With DFT (r2SCAN), we obtain for the (103) surface plane of tetragonal PaMn2Ga2 in I4/mmm, #139 a surface energy of 1.6 J/m².
With r2SCAN+U, we obtain for cubic Mn4B6O12Te in I-43m, #217 a shear modulus of 73 GPa and a Young's modulus of 191 GPa.
With DFT (r2SCAN), we obtain for monoclinic zinc zirconate in Pc, #7 a calculated least direct gap of 1.80 eV.
With DFT (r2SCAN), we obtain for monoclinic CsAg2F5 in C2/c, #15 a density of 4.97 g/cm³, an energy above competing phases of 34 meV/atom and a cohesive energy of 3.12 eV/atom.
Calculations on norbergite-type Al3BO6 with DFT (r2SCAN) yield a density of 3.77 g/cm³, an energy above competing phases of 15 meV/atom and a cohesive energy of 6.53 eV/atom.
Calculations on monoclinic CaCO3·5H2O in Cc, #9 with r2SCAN+rVV10 yield a volume of 9 Å³ per atom.
Calculations on orthorhombic In2SiTe5 in Cmc21, #36 with r2SCAN+rVV10 yield a net magnetic moment of 0.0 μB per atom.
Calculations on monoclinic barium disulfide in C2/c, #15 with HSEsol yield a formation energy of -1.6 eV per atom.
Calculations on Y2ScFe6Os3B6 in R-3m with DFT (r2SCAN) yield a density of 9.22 g/cm³, an energy above competing phases of 96 meV/atom, a cohesive energy of 6.00 eV/atom and a states at Fermi level of 0.44 per eV per atom.
With r2SCAN+rVV10, we obtain for trigonal Mg5As2Te2 in P-3m1, #164 a volume of 26 Å³ per atom.
Calculations on trigonal CoGaSe3 in P3m1, #156 with r2SCAN+rVV10 yield a density of 5.98 g/cm³, an energy above competing phases of 121 meV/atom, a cohesive energy of 3.63 eV/atom and a states at Fermi level of 0.47 per eV per atom.
With DFT (r2SCAN), we obtain for Ag2NbSbO6 in R3 a net magnetic moment of 0.0 μB per atom.
With r2SCAN+U, we obtain for BiCrO3 in Ima2 a volume of 12 Å³ per atom. Experiment gives BiCrO3 (C2/c) a volume of 11.77 Å³/atom (80 K, diffraction).
With r2SCAN+U, we obtain for tetragonal Cu2GeO4 in I41/a, #88 (remark: not an altermagnet) a spin polarisation of a current along its best direction of 0.00 %, a largest altermagnetic splitting of 0.00 eV and a mean altermagnetic splitting of 0.000 eV.
With hybrid DFT (HSE06), we obtain for tetragonal Sc2RhIr11Sn2B2 in P4mm, #99 a bulk modulus in HSE06 of 280 GPa, a shear modulus in HSE06 of 145 GPa and a Young's modulus in HSE06 of 370 GPa.
With DFT (r2SCAN), we obtain for orthorhombic Au2ScRuO6 in Imma, #74 a formation energy of -1.3 eV per atom.
With DFT (r2SCAN), we obtain for ABW-type CsFeSiO4 a net magnetic moment of 0.0 μB per atom.
Calculations on monoclinic Ag2Zn3O4 in Cc, #9 with DFT (r2SCAN) yield a volume of 13 Å³ per atom.
With DFT (r2SCAN), we obtain for the (110) surface plane of cubic RaZrO3 in Pm-3m, #221 a surface energy of 1.4 J/m².
Calculations on hexagonal MoRh8 in P-6m2, #187 with isotropic Eliashberg theory in r2SCAN yield a superconducting temperature by isotropic Eliashberg theory in r2SCAN of 0.9 K.
With DFT (r2SCAN), we obtain for orthorhombic Cr2CoP3 in Pnma, #62 a volume of 13 Å³ per atom.
With r2SCAN+rVV10, we obtain for monoclinic PbTiO4 in P2/c, #13 a formation energy of -2.2 eV per atom.
Calculations on monoclinic Ti3NbO8 in P2/m, #10 with DFT (r2SCAN) (remark: the magnetic order is undecided) yield a net magnetic moment of 0.0 μB per atom.
Calculations on monoclinic LaSc3O6 in P21/c, #14 with DFT (r2SCAN) yield a density of 4.77 g/cm³.
With r2SCAN+rVV10, we obtain for monoclinic Sb3Te5 in Cm, #8 a net magnetic moment of 0.0 μB per atom.
With DFT (r2SCAN), we obtain for the (210) surface plane of cubic SrPdSi in P213, #198 a work function of 3.5 eV.
Calculations on monoclinic Ba2In2SnN4 in P21/m, #11 with DFT (r2SCAN) yield a formation energy of -0.5 eV per atom.
Calculations on orthorhombic TaFeSi in Pnma, #62 with DFT (r2SCAN) yield a density of 10.76 g/cm³, an energy above competing phases of -63 meV/atom, a cohesive energy of 6.29 eV/atom and a states at Fermi level of 0.57 per eV per atom.
Calculations on BeW2N4 in R3m with DFT (r2SCAN) yield a shear modulus of 184 GPa and a Young's modulus of 463 GPa.
With DFT-PBEsol, we obtain for tetragonal Nb2Fe in I4/mmm, #139 a formation energy of 0.0 eV per atom.
With r2SCAN+U, we obtain for monoclinic LiCuVF7 in C2/c, #15 a volume of 13 Å³ per atom.
With DFT (r2SCAN), we obtain for Ni3Sn in I4/mmm a formation energy of -0.1 eV per atom. In experiments on Ni3Sn (P63/mmc), the formation enthalpy is -97.3 kJ/mol (298 K).